First-principles data

| compound | space group | theory | volume [Å^3/atom] | experimental value |
|---|---|---|---|---|
| cubic MnIn₃₀SiAs₃₂ | #215 | r2SCAN+rVV10 | 27.8 | - |
| hexagonal Pr₄Ru₃Rh₁₂Hg₉B₈ | #189 | r2SCAN meta-GGA | 16.3 | - |
| tetragonal TiW₂Au | #129 | r2SCAN meta-GGA | 16.4 | - |
| rhombohedral Cs₄Sr(SH)₃(SeH)₃ | #161 | HSE06 hybrid DFT | 30.1 | - |
| orthorhombic BaHfAlP₃ | #63 | r2SCANh | 23.2 | - |
| monoclinic AlReO₄ | #12 | r2SCAN meta-GGA | 9.7 | - |
| ZnBeSe2 | I-42d | r2SCAN+rVV10 | 19.6 | - |
| triclinic Al₃VO₆ | #2 | r2SCAN+U | 8.9 | - |
| wulfenite (PbMoO4) | I41/a | r2SCAN meta-GGA | 15.0 | volume = 14.88 Å³/atom (diffraction) |
| tetragonal RuSi₂ | #139 | r2SCAN meta-GGA | 14.8 | - |
| monoclinic GeAsS₃F | #12 | r2SCAN+rVV10 | 22.6 | - |
| tetragonal Pr₂NiO₄ | #139 | r2SCAN meta-GGA | 13.1 | Pr2NiO4 (Cmce): volume = 13.16 Å³/atom (diffraction) |
| 6H-strontium manganite | - | HSE06 hybrid DFT | 11.3 | - |
| Ni4B2P | Pnma | r2SCAN meta-GGA | 9.2 | - |
| rhombohedral NaBiF₆ (sodium hexafluorobismuthate) | #148 | HSEsol | 17.7 | volume = 16.36 Å³/atom (diffraction) |
| Ti2InC | R-3m | r2SCAN meta-GGA | 15.0 | - |